PBEsol gives Pt5Pd3Si8 in Pm (at 1.5 GPa) a length of lattice vector a of 5.545 angstrom, a lattice parameter b of 3.552 angstrom, a unit cell dimension c of 11.90 angstrom, a density of 10.76 g/cm^3, a mean nearest-neighbour distance of 2.422 angstrom and a minimum first-shell distance around Pd of 2.418 angstrom. PET-MAD-S 1.6 (machine-learned potential) predicts that WGeSi in I4mm (-1.5% (001) biaxial strain) has an elastic strain energy of 8.427 meV atom⁻¹ and an average in-plane stress (σ_xx + σ_yy)/2 (tensile > 0) of -6.590 GPa. PET-OMAD-S (machine-learned potential) gives GaAlCu2S4 in I-4 (-3% (001) biaxial strain) a volume per atom of 17.7 A^3/atom. rev-vdW-DF2 predicts that BAs in P-6m2 has a bulk elastic modulus of 60 GPa. Measurements on BAs (zinc blende, F-43m) find a bulk modulus of 148 GPa.